TaPb2FeO6 [I4/m, #87] by DFT-r2SCAN (remark: not the ground state) → highest spin moment of any atom 4.088 μB; vs measured: TaPb2FeO6 (alloy, R3m): ordered moment = 3.08 μB (for Fe, 10 K, neutron powder diffraction)